First-principles data

Within r2SCAN+U, AgMo$_3$O$_6$(PO$_4$)$_2$ (P2$_1$/m) is found to have a modulus of rigidity (G) of 24 GPa and an E of 65 GPa.
ScFe4Al8 (I4/mmm) was studied in r²SCAN, where its maximum on-site magnetic moment equals 1.92 μB, its net magnetization equals 0.42 T, its unsigned degree of spin polarisation at E$_F$ equals 44 % and its magnetic energy difference ΔE = E$_{other}$ − E$_{FM}$ (lowest-energy other order) equals 11 meV per magnetic atom. In experiments on it, the ordered moment is 1.19 μB (single crystal, for Fe, 8 K, single-crystal neutron diffraction).
Within r2SCAN+rVV10, SbTe3 (C2) is found to have a net magnetic moment μ of 0.00 μB per atom.
The (001) surface of Sc2Ti3Sb2S12 (C2/m) was studied in r2SCAN+rVV10, where its specific surface energy equals 0.18 J/m².
Within r²SCAN, HgMnS$_2$ (mercury manganese sulfide) (C2/m) is found to have a V/N of 21.8 Å^3/atom.
V3In2Sn5 (P-1) was studied in r²SCAN, where its formation energy equals -0.03 eV atom⁻¹.
InSnSiN$_3$ (P6$_3$) was studied in r2SCAN+rVV10, where its V/N equals 15.9 Å^3/atom.
Within r²SCAN, the (10$\bar{1}$7) facet of MgScHfTiO$_6$ (R3) (remark: may be polar) is found to have a specific surface energy of 1.48 J/m².
Within r2SCAN+U, NiO2 (Pa-3) is found to have a V/N of 9.1 Å^3/atom.
Within r2SCAN+rVV10, Zn$_2$ZrTiTe$_6$ (zinc zirconium titanium telluride) (C2/m) (remark: the magnetic order is undecided) is found to have a net magnetic moment μ of 0.00 μB per atom.
Tc5Au9Tl26 (P21/m) (no spin) was studied in r²SCAN, where its formation energy equals 0.02 eV atom⁻¹.
Within PBEsol+DMFT at 600 K with a fixed double counting, paramagnetic, FeAl12 (Im-3) is found to have a paramagnetic DMFT band gap of 0.0 eV, a m*/m$_{band}$ (DMFT) of 1.11, a DMFT Sommerfeld coefficient per mole of formula units of 11.2 mJ/(mol K²), an equal-time local moment from DMFT of 1.75 μB and a long-time local moment from DMFT of 0.18 μB.
Within r2SCAN+U, BaCo$_2$RuO$_5$ (barium cobalt ruthenium oxide) (P1) is found to have a V/N of 13.0 Å^3/atom.
α-Mn$_2$SiO$_4$ was studied in r²SCAN, where its maximum on-site magnetic moment equals 4.21 μB, its net magnetization equals 0.00 T and its magnetic energy difference ΔE = E$_{other}$ − E$_{FM}$ (lowest-energy other order) equals -38 meV per magnetic atom. Experiment gives Mn2SiO4 (Pnma) an ordered moment of 4.33 μB (tephroite, single crystal, for Mn, 20 K, M2 site, antiferromagnetic component, in applied magnetic field, polarized neutron diffraction).
Cr$_2$SiO$_4$ (Fddd) was studied in r2SCAN+U, where its incompressibility equals 117 GPa. Experimentally, it has a bulk modulus of 94.7 GPa (thenardite structure, high-pressure structure refinement).
Within r²SCAN, Na$_2$MgMoO$_4$ (sodium magnesium molybdenum oxide) (Pmn2$_1$) is found to have an incompressibility of 86 GPa.
In$_5$B$_6$ (indium boride) (C2/m) was studied in r²SCAN, where its V/N equals 17.0 Å^3/atom.
CoSc$_2$VN$_4$ (cobalt scandium vanadium nitride) (P2$_1$/c) was studied in r²SCAN, where its formation energy equals -1.34 eV atom⁻¹.
KFeO2 (Pna21) was studied in HSE06, where its calculated bandgap equals 4.71 eV.
Si$_3$S$_7$ (P$\bar{3}$m1) was studied in r2SCAN+rVV10, where its maximum on-site magnetic moment equals 0.40 μB, its net magnetization equals 0.00 T and its magnetic energy difference ΔE = E$_{other}$ − E$_{FM}$ (lowest-energy other order) equals -1 meV per magnetic atom.
CuSb$_2$ (copper antimonide) (Pnnm) was studied in r2SCAN+rVV10, where its formation energy equals 0.08 eV atom⁻¹.
NiTh5N4 (R3m) was studied in r²SCAN, where its V/N equals 18.5 Å^3/atom.
Within r²SCAN, Nd$_2$EuVSe$_6$ (neodymium europium vanadium selenide) (Pnnm) (remark: 4f moments left out; the magnetic order is undecided) is found to have a maximum on-site magnetic moment of 6.61 μB, a net magnetization of 0.38 T, an unsigned degree of spin polarisation at E$_F$ of 89 % and a magnetic energy difference ΔE = E$_{other}$ − E$_{FM}$ (lowest-energy other order) of 3 meV per magnetic atom.
Within r²SCAN, Al$_2$Si (aluminum silicide) (Pmma) (no spin) is found to have a calculated density of 2.60 g/cc, a cohesive energy of the solid of 3.89 eV atom⁻¹ and a Fermi-level density of states of 0.276 per eV per atom.